DFT results

Compound	Space group	experimental value	Theory	Average volume per atom [Å³/atom]
GeWO5	I4/mmm, #139	-	r2SCAN+rVV10	14.3
MoO3	R-3c	MoO3 (Pnma): volume 12.69 Å³/atom (diffraction)	r²SCAN	12.7